Simulation summary

Compound & Functional & Length of lattice vector a [Å] & b-axis lattice constant [Å] & Lattice parameter c [Å] & β [degrees] & experimental value \\
\hline
parawollastonite-type CdSiO$_3$ & BEEF-vdW & 7.090 & 7.368 & 15.376 & 95.07 & a = 6.946, b = 7.256, c = 15.07 Å (on the paper's own axes) \\